First-principles data

* vacancy-ordered double perovskite Cs2TiBr6: r2SCAN+rVV10 V/N 33.2 Å^3/atom
* NaO3 (space group Pmmn): r2SCAN+rVV10 V/N 13.0 Å^3/atom; vs experimental value: NaO3 (Imm2): volume 13.33 Å³/atom (diffraction)
* Rb2FeF6 (space group C2/m): r2SCAN+U V/N 15.7 Å^3/atom
* spinel NiFe2S4: r2SCAN V/N 14.9 Å^3/atom
* TaI4Br (space group Pmmn): r2SCAN+D4 V/N 46.0 Å^3/atom
* Na2LaGdTe4 (space group Cccm): r2SCAN+rVV10 V/N 32.6 Å^3/atom
* Na3SbSe4 (space group P-43m): r2SCAN+rVV10 V/N 32.2 Å^3/atom; vs experimental value: Na3SbSe4 (I-43m): volume 26.38 Å³/atom (diffraction)
* NiTeO3·H2O (space group Pmn21): r2SCAN+U V/N 12.8 Å^3/atom
* PbZrSiO5 (space group C2/c): r2SCAN+rVV10 V/N 13.6 Å^3/atom
* Ag2HgSnSe4 (space group Pmn21): r2SCAN+rVV10 V/N 27.6 Å^3/atom; vs experimental value: volume 27.13 Å³/atom (diffraction)
* CsCl-type VFe, non-spin-polarized: PBE V/N 11.8 Å^3/atom; vs experimental value: VFe (Pm-3m): volume 12.32 Å³/atom (diffraction)
* Ta4WC4 (space group I4/m): PBE V/N 12.0 Å^3/atom
* ScIr3 (space group P63/mmc): PBE V/N 15.4 Å^3/atom
* (C4N2Cl4)(Cl2)2 (space group P-1): r2SCAN+D4 V/N 21.1 Å^3/atom
* Ba2Ni3Pd12Ag2 (space group R-3m), no spin: r2SCAN V/N 17.0 Å^3/atom
* BiB3S6 (space group P63/m): HSE06+D3 V/N 22.9 Å^3/atom
* KLiBe2H6 (space group C2): r2SCAN V/N 10.9 Å^3/atom
* KLi2Be3P3 (space group P63/mmc): r2SCAN+rVV10 V/N 16.0 Å^3/atom
* CrMn3Co2Ge2 (space group P-4m2): r2SCAN V/N 12.2 Å^3/atom
* DyMn6Al6 (space group Imm2): r2SCAN V/N 15.6 Å^3/atom
* KSmS2 (space group R-3m): r2SCAN+rVV10 V/N 26.6 Å^3/atom; vs experimental value: volume 26.78 Å³/atom (293 K, diffraction)
* BaSrSn2N4 (space group I-4): r2SCAN V/N 17.8 Å^3/atom
* BaSrBi3 (space group Pnna): r2SCAN+rVV10 V/N 36.8 Å^3/atom
* Sr7Ti2O11 (space group I4/mmm): r2SCAN V/N 14.9 Å^3/atom
* CuH4TeO6 (space group C2): PBE V/N 11.4 Å^3/atom
* LiSnS2 (space group P-3m1): PBEsol V/N 19.2 Å^3/atom
* Rb3Na2Y5O10 (space group P-1): r2SCAN V/N 16.2 Å^3/atom
* Ag3SrNb3O10 (space group Fmm2): PBE V/N 14.2 Å^3/atom
* Sc2WB6 (space group P6/mmm): PBE V/N 9.3 Å^3/atom
* AgP2O6 (space group Pmc21): r2SCAN V/N 18.0 Å^3/atom
* LaTiTaO6 (space group P-31c): r2SCAN V/N 13.5 Å^3/atom
* Th5O8Se2 (space group I4/mmm): r2SCAN V/N 16.5 Å^3/atom